{"formula": "rutile hafnium dioxide", "xc": "GW (G0W0 from PBE)", "calculated band gap Eg [eV]": 5.44, "observed": "HfO2 (phase not stated): band gap 6.0 eV (gate dielectric)"}
{"formula": "CSi5N8", "sg": "I-4", "case": "-1.5% uniaxial strain along [001], other dimensions held", "xc": "HSE06@PBE", "calculated band gap Eg [eV]": 3.71}
{"formula": "orthorhombic magnesium silicon nitride", "sg": "Pna21, orthorhombic", "case": "+1% isotropic strain within the (010) plane", "xc": "HSE06+D4", "calculated band gap Eg [eV]": 5.39, "observed": "unstrained MgSiN2 (wurtzite-type superstructure, orthorhombic, Pna21): band gap 5.6 eV (powder, X-ray absorption and emission spectroscopy)"}
{"formula": "BaSrZr2O6", "sg": "Amm2, orthorhombic", "xc": "HSE06@PBE", "calculated band gap Eg [eV]": 5.09}